Simulation summary

SnGe3O6 (R3) was studied in rVV10, where its bulk modulus B_0 equals 46 GPa.
Within DFT-HSE06, In4Al2PSb5 (P3m1) (-3% biaxial strain in the (0001) plane) is found to have a volume of 30.0 Å³/atom.
Within DFT-HSE06, Ca2ScAuO6 (Fm-3m) (remark: doubtful) is found to have a hole eff. mass (directional harmonic avg.) of 2.142 m_e.
ZnWSe4 (C2/c) was studied in rVV10, where its calculated density equals 6.031 g/cc, its average nearest-neighbour interatomic distance equals 2.452 Å, its a equals 7.906 Å, its unit-cell parameter b equals 17.44 Å, its unit-cell edge length c equals 5.878 Å and its conventional unit cell angle β equals 129.8 deg.
Sc3CoAu2 (P4/mmm) was studied in BLYP, where its E_f equals -0.73 eV per atom.
Co2MnSn (Fm-3m) was studied in DFT-PBEsol, where its density of states N(E) averaged over approximately E_F ± 0.2 eV equals 0.326 states/eV per atom, its average Fermi velocity equals 5.376 10⁵ m/s, its spin polarization near the Fermi level equals 81.82 % and its largest single-site spin moment (m_max) equals 3.146 μ_B. Measurements on Co2MnSn (Fm-3m) find an ordered moment of 3.6 μB (L2_1, for Mn).
MgZnAl (Imma) was studied in r²SCAN-L, where its density of states N(E) averaged over approximately E_F ± 0.2 eV equals 0.376 states/eV per atom.
Within SCAN, Mg2Hf4CN (P-3m1) (constrained to the Mg2Ti4CN lattice) is found to have a density of states N(E) averaged over approximately E_F ± 0.2 eV of 0.653 states/eV per atom.
half-Heusler LiZnAs (F-43m) was studied in DFT (LDA), where its theoretical band-gap energy equals 0.76 eV. In the lab, LiZnAs (F-43m) shows a band gap of 1.5 eV (direct).
rocksalt magnesium selenide (+2.4% axial strain along [001] at fixed cross-section) was studied in DFT-PBEsol, where its E(ε) − E(0) equals 3.495 meV/atom and its σ (uniaxial, tension positive) equals 2.705 GPa.
Ra2ZnTeO6 (Fm-3m) was studied in HISS, where its VRH Poisson's ratio equals 0.360.
Within HSE06+D3, LiO2Cl (Cmcm) is found to have a theoretical minimum direct band gap of 5.293 eV.
TaNbCN (Pmm2) was studied in DFT-r2SCAN, where its calculated density equals 11.17 g/cc, its average nearest-neighbour interatomic distance equals 2.228 Å, its a equals 2.865 Å, its unit-cell parameter b equals 2.996 Å, its unit-cell edge length c equals 5.194 Å and its ⟨d⟩ from the Nb site to its 6 NNs equals 2.263 Å.
TiRuAl2 (F-43m) was studied in DFT-HSE06, where its theoretical minimum direct band gap equals 0.901 eV, its hole eff. mass (directional harmonic avg.) equals 0.529 m_e, its Voigt–Reuss–Hill shear modulus equals 63.23 GPa, its VRH-averaged elastic modulus E equals 169.9 GPa, its elastic stiffness coefficient c11 equals 207.8 GPa and its elastic stiffness coefficient c12 equals 168.3 GPa.
Within HSE06+D3(BJ), chromium silicon telluride (R-3) ([1-100] axis strained uniaxially by +2.4%) is found to have a theoretical band-gap energy of 0.77 eV. When unstrained CrSiTe3 (layered rhombohedral R-3) is measured, the band gap is 0.4 eV (single crystal, 300 K, UV-visible absorption).
Within BEEF-vdW, W5Pt (Cmmm) is found to have a volume of 16.2 Å³/atom.